Simulation summary

| crystal | symmetry | case | functional | remark | result | expt. |
|---|---|---|---|---|---|---|
| Cd3Zn2SSe4 | Cm | neutral Zn self-interstitial (Zn(i)), 30-site supercell | PBEsol | - | calculated maximum gap around the Fermi energy 0.266 eV; calculated ε(lowest unoccupied) − ε(highest occupied) 0.266 eV | - |
| indium gallium aluminum phosphide (In3Ga3Al2P8) | Pmm2 | substitutional Ge impurity at the P site (Ge(P)) (next to 1 Al, 1 Ga and 2 In), sublattice concentration 1/16 | LDA | - | calculated maximum gap around the Fermi energy 0.670 eV; calculated ε(lowest unoccupied) − ε(highest occupied) 0.000 eV | - |
| HfZr2Ni4Bi4 intermetallic | Fmm2 | - | rVV10 | - | calculated maximum gap around the Fermi energy 0.301 eV; calculated ε(lowest unoccupied) − ε(highest occupied) 0.301 eV | - |
| Na2LaSbTe4 | P2/m | substitutional Bi impurity at the Te site (Bi(Te)) (next to 1 La, 3 Na and 2 Sb), sublattice concentration 1/16 | RS-DDH | - | calculated maximum gap around the Fermi energy 0.824 eV; calculated ε(lowest unoccupied) − ε(highest occupied) 0.361 eV; total spin moment m_s of the cell 1 μ_B; largest local spin magnetic moment μ_spin 0.314 μ_B | - |
| Cd2Zn3O5 | Imm2 | - | HSE06 | - | calculated maximum gap around the Fermi energy 1.618 eV; calculated ε(lowest unoccupied) − ε(highest occupied) 1.618 eV | Cd0.4Zn0.6O (alloy, wurtzite, P63mc): optical gap 2.95 eV (direct, electrodeposited polycrystalline film, optical transmission) |
| Ga4Al2PAs5 | Pm | - | SCAN | - | calculated maximum gap around the Fermi energy 1.514 eV; calculated ε(lowest unoccupied) − ε(highest occupied) 1.514 eV | - |
| zinc sulfide (ZnS) | P3m1 | substitutional Sn impurity at the S site (Sn(S)) (site 8 of 8), sublattice concentration 1/24 | vdW-DF2 | doubtful | calculated maximum gap around the Fermi energy 0.596 eV | undoped ZnS (phase not stated): band gap 3.6 eV (300 K) |
| cadmium mercury sulfide (CdHg5S6) | P1 | substitutional Ag impurity at the Cd site (Ag(Cd)), sublattice concentration 1/4 | DD-PBE0 | - | calculated maximum gap around the Fermi energy 1.103 eV; total spin moment m_s of the cell 1 μ_B; largest local spin magnetic moment μ_spin 0.203 μ_B | - |
| Hg3Zn5S8 | Pm | In substituting for Zn (site 4 of 5), 1 in 10 | PBEsol | - | calculated maximum gap around the Fermi energy 0.538 eV; calculated ε(lowest unoccupied) − ε(highest occupied) 0.000 eV | - |
| barium strontium calcium telluride (Ba2SrCaTe4) | P2/m | - | PBEsol | - | calculated maximum gap around the Fermi energy 1.365 eV; calculated ε(lowest unoccupied) − ε(highest occupied) 1.365 eV | - |
| GaAl4P2As3 | R3m | substitutional Cd impurity at the Ga site (Cd(Ga)), sublattice concentration 1/4 | r2SCAN+D3(BJ) | doubtful: the moment doesn't fit the electron count, so bands are partly filled on this k-mesh | calculated maximum gap around the Fermi energy 1.090 eV; calculated ε(lowest unoccupied) − ε(highest occupied) 0.000 eV | - |
| cadmium zinc oxide (CdZn7O8) | Amm2 | substitutional In impurity at the Zn site (In(Zn)) (site 1 of 4), sublattice concentration 1/14 | HSE06 | - | calculated maximum gap around the Fermi energy 1.807 eV; calculated ε(lowest unoccupied) − ε(highest occupied) 0.000 eV | - |
| zirconium titanium tin selenide (ZrTi2Sn2Se10) | - | neutral vacant Se site (Va(Se)) (next to 1 Sn and 2 Ti) in a sheet, 30-site supercell | LDA | doubtful: the moment doesn't fit the electron count, so bands are partly filled on this k-mesh | calculated maximum gap around the Fermi energy 0.319 eV; calculated ε(lowest unoccupied) − ε(highest occupied) 0.000 eV | - |
| sodium copper zirconium sulfide (NaCuZrS3) | Cmcm | - | HSE06 | - | calculated maximum gap around the Fermi energy 1.461 eV; calculated ε(lowest unoccupied) − ε(highest occupied) 1.461 eV | band gap 1.4 eV (powder, diffuse reflectance) |
| chalcopyrite CuGaTe2 | I-42d | substitutional Hf impurity at the Ga site (Hf(Ga)), sublattice concentration 1/8 | HSE06 | - | calculated maximum gap around the Fermi energy 0.734 eV; calculated ε(lowest unoccupied) − ε(highest occupied) 0.495 eV; total spin moment m_s of the cell 1 μ_B; largest local spin magnetic moment μ_spin 0.521 μ_B | CuGaTe2 (I-42d): band gap 1.24 eV (300 K, p-type) |
| Sb3O4Cl | P2/c | neutral vacant Cl site (Va(Cl)), 32-site supercell | PBEsol | - | calculated maximum gap around the Fermi energy 1.719 eV; calculated ε(lowest unoccupied) − ε(highest occupied) 0.071 eV | - |
| chalcopyrite ZnSiAs2 | I-42d | substitutional Ni impurity at the Si site (Ni(Si)), sublattice concentration 1/10 | LDA | - | calculated maximum gap around the Fermi energy 0.639 eV; calculated ε(lowest unoccupied) − ε(highest occupied) 0.000 eV | undoped ZnSiAs2 (chalcopyrite, I-42d): band gap 1.74 eV (300 K) |
| tetragonal Mg2TiO4 | - | - | HSE06 | - | calculated maximum gap around the Fermi energy 5.180 eV; calculated ε(lowest unoccupied) − ε(highest occupied) 5.180 eV | - |
| ferroelectric LiNbO3 | - | - | vdW-DF-C09 | - | calculated maximum gap around the Fermi energy 3.443 eV; calculated ε(lowest unoccupied) − ε(highest occupied) 3.443 eV | optical gap 3.85 eV (single crystal, congruent composition, absorption edge at 322 nm) |
| Ga4SnSb2Te | I-42m | P substituting for Te, 1 in 4 | HSE06 | - | calculated maximum gap around the Fermi energy 0.712 eV; calculated ε(lowest unoccupied) − ε(highest occupied) 0.000 eV | - |
| alpha-quartz SiO2 | - | substitutional Li impurity at the Si site (Li(Si)), 8.33% Li-doped | GW (G0W0 from r2SCAN) | - | calculated maximum gap around the Fermi energy 4.723 eV; calculated ε(lowest unoccupied) − ε(highest occupied) 2.155 eV | undoped SiO2 (quartz, P3121): band gap 9.0 eV (approximate) |
| chromium gallium aluminum oxide (CrGa2AlO6) | R3 | neutral Al-on-Cr antisite (Al(Cr)), 40-site supercell | HSE06 | - | calculated maximum gap around the Fermi energy 4.941 eV; calculated ε(lowest unoccupied) − ε(highest occupied) 4.941 eV; total spin moment m_s of the cell 9 μ_B; largest local spin magnetic moment μ_spin 2.871 μ_B | - |
| lithium calcium gallium fluoride (LiCaGaF6) | P312 | neutral F self-interstitial (F(i)), 27-site supercell | HSE06 | - | calculated maximum gap around the Fermi energy 4.716 eV; calculated ε(lowest unoccupied) − ε(highest occupied) 4.067 eV; total spin moment m_s of the cell 1 μ_B; largest local spin magnetic moment μ_spin 0.696 μ_B | - |
| Cd4S3Te | P-4m2 | - | HSE06 | - | calculated maximum gap around the Fermi energy 1.380 eV; calculated ε(lowest unoccupied) − ε(highest occupied) 1.380 eV | - |